* MgWS4 (C2/c): r²SCAN+rVV10 d_avg (S site to first-shell neighbours) 2.376 angstrom
* La2PdIrMg4 (Amm2): PET-OMAD-S (machine-learned potential) E_form -0.47 eV per atom
* Na2Li2SrP2 (R-3m): PBEsol (remark: without LO-TO splitting) ω_max(Γ) 384 cm-1
* Si3P4 (P63/m): r2SCAN (remark: without LO-TO splitting) ω_max(Γ) 558 cm-1; vs expt.: Si3P4 (P-43m): highest zone-centre phonon = 494 cm⁻¹ (nanostructure, infrared absorption)
* Na2Zn2PAs (P-6m2): HSE06 calculated direct gap Eg,dir 1.536 eV
* cubic barium chloride (Fm-3m): PBE0 calculated energy gap 7.53 eV
* La2TeSeHF (Imm2): r²SCAN+rVV10 average electron effective mass 0.35 m_0
* potassium germyl (P21/m): LDA E_form -0.25 eV per atom